First-principles data

inverse Heusler Mn2RuSi (F-43m), (110) surface, 8.1 Å film by PBEsol (remark: doubtful) → magnetic moment per atom 0.9 μB per atom
bcc Fe (Im-3m), (110) surface, 10.0 Å film by optB88-vdW → magnetic moment per atom 2.4 μB per atom
CoMoSi (F-43m, #216), (110)-oriented surface, film 7.8 angstroms in thickness by PBEsol → magnetic moment per atom 0.0 μB per atom
Ni2PtFe3 (Cmmm, #65) by LDA → magnetic moment per atom 1.6 μB per atom
Cu2AgCo (P4/mmm, #123), (110)-oriented surface, film 3.8 angstroms in thickness by PBE → magnetic moment per atom 0.4 μB per atom
manganese bismuth, slab model of the (10-10) surface, film thickness ~11 Å by WC → magnetic moment per atom 1.8 μB per atom
1T-chromium ditelluride (P-3m1, #164) by revPBE → magnetic moment per atom 0.8 μB per atom; vs measured: saturation moment per atom = 0.5667 μB
manganese antimonide, slab model of the (11-20) surface, ~8 Å thick, outermost Mn replaced by Ni by PBEsol → magnetic moment per atom 0.6 μB per atom